formula & space group & case & functional & remark & electron affinity [eV] & experimental value \\
\hline
beta-Ga2O3 (100) surface & C2/m, monoclinic & 12.1-Å-thick slab & PBE+D4 & - & 5.05 & electron affinity = 4 eV (single crystal, (100) face, photoemission spectroscopy) \\
GeSe2 & Fdd2 & (100) surface, 6.9 Å film & PBE & - & 4.22 & - \\
GaAl2As3 & - & (100) film, about 8 Å thick ({110} on the underlying cubic axes), with Sb for the outermost As & r²SCAN & - & 4.03 & - \\
Ga3Te2Se & - & sheet & PBEsol & doubtful & 3.48 & - \\
ferroelectric NbLiO3 (11-20) surface & - & 5.2-Å-thick slab & HSE06@PBE & - & 2.70 & NbLiO3 (R3c): electron affinity = 1.5 eV \\
Sn3S2Se4 & C2/m, monoclinic & two-dimensional structure, 2-layer stack & PBE & - & 5.07 & - \\
CuPt-ordered In0.5Al0.5P (11-20) surface & - & 4.0-Å-thick slab & PBE+D3(BJ) & - & 3.55 & - \\
Sc3In2N5 & I4/mmm & (110) surface, 4.5 Å film & vdW-DF-C09 & - & 3.41 & - \\
GeSe & - & two-dimensional structure & MS2 & - & 3.40 & - \\
CdBiS2Br & C2/m & (100) surface, 19.9 Å film & r²SCAN & - & 4.14 & - \\
cubic ZnTe (110) surface & - & 13.1-Å-thick slab & PBE & - & 3.66 & ZnTe (F-43m): electron affinity = 3.5 eV (300 K) \\
PbBr2 & Cmce, orthorhombic & two-dimensional structure, 2-layer stack & LDA & - & 4.49 & - \\
Ba2PCl (11-20) surface & R-3m, rhombohedral & 6.8-Å-thick slab & PBEsol & - & 2.40 & - \\
Zr2HfSe6 & C2/m, monoclinic & two-dimensional structure, thickness 1 layer & LDA & - & 5.41 & - \\
AlB2P3 & P3m1 & (11-20) surface, 8.5 Å film & r²SCAN & - & 4.67 & - \\
Al2GaP2As & P3m1 & (11-20) surface, 5.9 Å film & PBE & - & 4.99 & - \\
SiO2 & - & (001)-cut slab, thickness ≈ 9 Å & MS2 & - & 4.27 & - \\
delafossite AlAgO2 (11-20) surface & R-3m, rhombohedral & 4.3-Å-thick slab & LDA & - & 4.11 & - \\
Sb2SeTe2 & - & two-dimensional structure & PBE & doubtful & 4.22 & - \\
HfO2 & - & (001)-cut slab, thickness ≈ 8 Å & r²SCAN & - & 2.89 & - \\
trirutile-type TiLi2F6 (001) surface & - & 4.5-Å-thick slab & LDA & - & 3.62 & - \\
Zn2BaAs2 & - & (101)-cut slab, film thickness ~8 Å, plane indexed on the ordered lattice & PBEsol & - & 3.90 & - \\
cubic CdSe (110) surface & F-43m, cubic & 10.8-Å-thick slab & PBEsol & - & 4.44 & CdSe (P63mc): electron affinity = 4.95 eV (approximate value) \\
Ga2InAs3 (11-20) surface & P3m1, trigonal & 6.2-Å-thick slab & PBEsol & - & 4.75 & - \\